Formula	Space group	System	Functional	Remark	Result	measured
ordered Ga0.5Al0.5N	P-4m2, no. 115	-	PBEsol	without LO-TO splitting	highest Γ-point phonon frequency 767 cm-1	-
H2CdSnO4	Pm, no. 6	-	PBE+U	-	computed smallest direct gap 1.177 eV	-
tetragonal AgI	P4/nmm	+1.5% biaxial strain in the (001) plane	PBE+D3(BJ)	-	cell volume per atom 30.3 Å^3/atom	unstrained AgI (P6mm): volume 34.45 Å³/atom (diffraction)
Ba	Im-3m	-	r2SCAN+D4	-	B_0 9 GPa	bulk modulus 9.61 GPa (298 K)
Ni3Sn2In2	C2/m	-	r2SCAN	-	heat of formation -0.19 eV per atom	-
HTlO2	Pa-3, no. 205	-	PET-OMat-S+D3(BJ) (machine-learned potential)	-	G_H 34.52 GPa; modulus of elasticity (Hill average) 94.58 GPa; elastic stiffness c11 162.1 GPa; elastic stiffness c12 100.7 GPa; elastic stiffness c44 37.34 GPa; polycrystalline Poisson's ratio ν (Hill average) 0.370	-
LiNbO3	C2/m	-	GLLB-SC	-	computed electronic band gap 6.12 eV	LiNbO3 (R3c): optical gap 3.8 eV (single crystal, onset of fundamental absorption, approximate)
TiGeSi	Fdd2	-0.8% biaxial strain in the (001) plane	PBE	-	density of states within about 0.2 eV of the Fermi energy 0.358 states/eV per atom; energy difference ΔE with respect to the unstrained lattice 2.368 meV atom⁻¹; average in-plane stress (tensile positive) -3.128 GPa	-
wurtzite AlN	P6_3mc, no. 186	-	PBE	-	lattice constant a 3.132 Å; lattice parameter c 5.024 Å; ρ_calc 3.189 g/cc; average distance from each atom to its closest neighbor 1.904 Å; min. N–1NN distance 1.904 Å; largest N–ligand distance in the first coordination shell 1.916 Å	a = 3.111, c = 4.978 Å (wurtzite, bulk macrocrystals), density 3.255 g/cm³
Co2Cu	P4/mmm, no. 123	-	RPBE	-	cell volume per atom 14.3 Å^3/atom	-
ZnIn5	R32, no. 155	-	LDA	-	density of states within about 0.2 eV of the Fermi energy 0.456 states/eV per atom	-
CdZnTiSe4	I-4, no. 82	(001) biaxial strain, ε = -1.5%	PBEsol	-	ε_zz (z normal to the (001) plane) 1.924 %	-
Cr2MoO9	P4/mmm, no. 123	-	PBEsol	-	density of states within about 0.4 eV of the Fermi energy 0.485 states/eV per atom	-
Bi2Te	P-3m1, no. 164	(0001) in-plane biaxial strain of +1.5%, no out-of-plane cell relaxation	PBE	-	energy difference ΔE with respect to the unstrained lattice 3.455 meV atom⁻¹; average in-plane stress (tensile positive) 0.973 GPa	-
ordered IrGe0.25Si0.75	R3, no. 146	-	vdW-DF-cx	-	computed electronic band gap 0.00 eV	-
ZrS2	-	two-dimensional (2D) nanosheet	HSE06	-	computed electronic band gap 1.89 eV	-
η-Hf3N2	R-3m, no. 166	ε_[0001] = +1%, uniaxial	PBE	-	avg. transverse strain ε_T -0.239 %	-
HfO2	Pca2_1, no. 29	(001) in-plane biaxial strain of +2%, no out-of-plane cell relaxation	PBE	-	average distance from each atom to its closest neighbor 2.077 Å; min. Hf–1NN distance 2.056 Å; largest Hf–ligand distance in the first coordination shell 2.406 Å	-
θ-Al2O3	C2/m, no. 12	at 7.5 GPa	PET-OMAD-S+D3(BJ) (machine-learned potential)	-	cell volume per atom 8.9 Å^3/atom	Al2O3 (C2/m) at ambient pressure: volume 9.37 Å³/atom (diffraction)
Co4NiGe	P-6m2, no. 187	at 2.5 GPa	PET-OMat-S (machine-learned potential)	-	cell volume per atom 11.3 Å^3/atom	-
anatase-type ZrO2	-	(001) biaxial strain, ε = +2%	BLYP	-	static ε_r 20.5	unstrained ZrO2 (phase not stated): static permittivity 25 (approximate value)
Co2S3O8	C2/c, no. 15	-	PBE+U	-	lattice constant a 13.20 Å; b-axis length 5.238 Å; lattice parameter c 11.69 Å; β (conventional cell) 103.2 °	-
Ga5Al2PAs6	R3m, no. 160	-	PBEsol	-	cell volume per atom 22.4 Å^3/atom	-
rock salt SnSb	Fm-3m, no. 225	ε_[111] = -1%, uniaxial	PBE	doubtful: the k-mesh, or the interpolation on it, may be too coarse	density of states within about 0.2 eV of the Fermi energy 0.478 states/eV per atom; average Fermi velocity 12.93 10⁵ m/s	-